chalcopyrite LiGaTe$_2$
functional: HSEsol
formation energy: -0.73 eV/atom

Na$_2$In$_2$SiS$_6$ [Cc]
functional: B3LYP
formation energy: -1.02 eV/atom

fluorite-type SrCl$_2$ [Fm$\bar{3}$m]
functional: BEEF-vdW
formation energy: -2.70 eV/atom
observed: formation enthalpy = -828.7 kJ/mol (298 K, experimental value from the JANAF tables)

spinel Co$_3$O$_4$
functional: rev-vdW-DF2
formation energy: -1.17 eV/atom
observed: formation enthalpy = -892 kJ/mol (cubic)

CsCl-type ScAg
functional: r2SCAN meta-GGA
formation energy: -0.27 eV/atom
observed: formation enthalpy = -52.5 kJ/mol

α-BeH2 [Ibam]
functional: r²SCAN+D3
formation energy: -0.08 eV/atom
observed: BeH2 (amorphous): formation enthalpy = -19 kJ/mol

2H-ZnS
functional: LAK
formation energy: -1.08 eV/atom
observed: ZnS (sphalerite, F-43m): formation enthalpy = -202.9 kJ/mol (298 K)

MnSiO$_3$ clinopyroxene
functional: optB88-vdW
formation energy: -2.40 eV/atom
observed: MnSiO3 (P-1): formation enthalpy = -1320.9 kJ/mol (298 K)

TlTaS$_3$ [Pnma]
functional: RPBE
remark: it relaxed far from the starting structure
formation energy: -0.78 eV/atom

Li2SO4·H2O [P21]
functional: PBE+D3
formation energy: -1.69 eV/atom
observed: formation enthalpy = -1730 kJ/mol for Li2SO4(H2O) (monoclinic, 298 K)

Al3Pd2Sm [P6/mmm, no. 191]
functional: r²SCAN+D4
formation energy: -0.90 eV/atom

CuNb$_3$O$_8$ [P2$_1$/c]
functional: BLYP
formation energy: -2.50 eV/atom

L21 Ni$_2$HfGa
functional: RPBE
formation energy: -0.52 eV/atom

LaIn$_3$ [Pm$\bar{3}$m]
functional: revPBE
formation energy: -0.47 eV/atom
observed: formation enthalpy = -49.94 kcal/mol (AuCu3 type, 298 K, DTA)

KY(TeO3)2 [Pnma]
functional: HSE06+D3
formation energy: -1.97 eV/atom

vacancy-ordered double perovskite Cs$_2$TeI$_6$
functional: LAK
formation energy: -0.91 eV/atom

orthorhombic Ba2SiO4 [Pnma], on the r2SCAN structure
functional: RPA
formation energy: -3.30 eV/atom
observed: formation enthalpy = -544.8 kcal/mol

skutterudite CoAs$_3$
functional: DFT (PBEsol)
formation energy: -0.35 eV/atom

Heusler-type Mn$_3$Si, r2SCAN-optimized structure
functional: RPA
remark: from α-Mn
formation energy: -0.29 eV/atom
observed: formation enthalpy = -110.5 kJ/mol (cubic, 298 K)

rhombohedral Bi$_2$Se$_3$
functional: DFT (PBE)
formation energy: -0.39 eV/atom
observed: formation enthalpy = -0.2901 eV/atom

C15 LaRu2 [Fd-3m]
functional: PBE+D3
formation energy: -0.09 eV/atom

huntite-type GdFe$_3$(BO$_3$)$_4$
functional: revPBE
formation energy: -1.96 eV/atom

CrB-type ZrNi
functional: PBE+D3
formation energy: -0.48 eV/atom
observed: formation enthalpy = -97.1 kJ/mol (powder, calorimetry)

1T-TiTe2 [P-3m1]
functional: SCAN
formation energy: -0.75 eV/atom
observed: formation enthalpy = -50.9 kcal/mol